Computed values

paraguanajuatite (Bi2Se3) by r2SCAN+D4 => elastic constant C13 17.86 GPa, elastic constant C33 33.00 GPa, elastic constant C44 16.75 GPa, Poisson's ratio (Hill average) 0.245
Tl3CeF6 in Fm-3m by WC => density of states within about 0.2 eV of the Fermi level 0.991 states/eV per atom, spin polarisation near the Fermi level 77.44 %, largest spin moment on one atom 0.646 μB
Mg2Cu3O5 in Imm2 by PBE (remark: doubtful: it includes the strain energy of another functional's geometry) => formation energy -1.29 eV per atom
ordered GaP0.5As0.5 in P3m1, +4.5% shear strain between [11-20] and [1-100] by HSE06@PBE => calculated band gap 1.41 eV; vs measured: unstrained GaP0.5As0.5 (alloy, F-43m): band gap 2.05 eV
Sc2AlN3 in P-3m1, -1.2% uniaxial strain along [0001] by PBE => electron effective mass 0.31 electron masses
MnNbSe4 in P-6m2 by rev-vdW-DF2 => density of states within about 0.2 eV of the Fermi level 0.832 states/eV per atom, spin polarisation near the Fermi level -28.31 %, largest spin moment on one atom 2.517 μB
Cu6Al5 in C2/c, +3% biaxial strain in the (001) plane, other dimensions held by PBEsol (remark: doubtful) => energy relative to the unstrained cell 18.01 meV/atom
Bi2InSbTe6, sheet by PBE (remark: doubtful) => ionization energy 5.34 eV
ordered Ga0.5Al0.5 in R-3m, -1.5% biaxial strain in the (10-10) plane by PBE => lattice constant a 3.006 Å, density 4.607 g/cm³, mean distance to the nearest neighbour 2.845 Å, shortest distance from Ga to its first shell of neighbours 2.845 Å, longest distance from Ga to its first shell of neighbours 3.006 Å, strain normal to the (10-10) plane 1.972 %
NbMoNi6 in P-6m2 by PBE => density 9.251 g/cm³, mean distance to the nearest neighbour 2.530 Å, lattice constant a 5.108 Å, lattice constant c 4.297 Å, mean distance from the Ni site to its 12 nearest neighbours 2.579 Å
TiSiC2 in P3m1 by PBE => lowest optical phonon at the zone centre (negative if imaginary) 89.80 cm⁻¹
ordered Ga0.5Al0.5As in P-4m2, -1.5% biaxial strain in the (001) plane by PBE+SOC => calculated band gap 1.13 eV
ferroelectric LiNbO3 in R3c, +2.4% uniaxial strain along [11-20] by HSE06 => calculated smallest direct gap 4.792 eV; vs measured: unstrained LiNbO3 (R3c): smallest direct gap 3.9 eV (single crystal, 298 K, direct transition)
WPI, 2D form by LDA (remark: doubtful) => density of states within about 0.2 eV of the Fermi level 0.541 states/eV per atom
Sr2GaTaO6 in Fm-3m, +3% biaxial strain in the (110) plane by PBEsol => lowest optical phonon at the zone centre (negative if imaginary) -112.6 cm⁻¹, mean electronic relative permittivity 4.580, long-wavelength refractive index (mean over directions) 2.140
TaNbN2 in P-6, -1% biaxial strain in the (0001) plane by PBEsol => energy relative to the unstrained cell 4.877 meV/atom, mean in-plane stress, positive in tension -6.740 GPa
CuSbPCl in P3m1, -1.5% biaxial strain in the (0001) plane by PET-MAD-S 1.6+D3(BJ) (machine-learned potential) => volume 20.4 Å³ per atom
In2GaN3 in Pm, +2.4% uniaxial strain along [010], other dimensions held by PBEsol => energy relative to the unstrained cell 5.785 meV/atom, uniaxial stress, positive in tension 5.620 GPa
AgAuF4 in I4/mcm, +2% biaxial strain in the (001) plane by r2SCAN => volume 14.8 Å³ per atom; vs measured: unstrained AgAuF4 (I4/mcm): volume 15.12 Å³/atom (diffraction)
MgZnAl4O8 in F-43m by PBEsol => volume 9.5 Å³ per atom
Li2SbAsO6 in R-3, R-3 order with 100% unlike pairs by PBEsol => formation energy -1.66 eV per atom
Mn3PO7 in R3m by PBEsol => volume 11.5 Å³ per atom
Mg3P2 in Pn-3m by PBE => volume 21.9 Å³ per atom; vs measured: volume 20.75 Å³/atom (diffraction)
TaMoS4, 2D form, +4.5% biaxial strain in its plane by PBE => mean distance to the nearest neighbour 2.474 Å, height between the outermost atoms 3.033 Å, shortest distance from Mo to its first shell of neighbours 2.470 Å, longest distance from Mo to its first shell of neighbours 2.470 Å